stishovite (silica) [P4_2/mnm], (110)-oriented surface, 5.9 Å film | PBEsol | calculated bandgap energy 4.0 eV; vs experiment: bulk SiO2 (P42/mnm): optical gap = 8.75 eV (single crystal, 290 K, optical absorption threshold)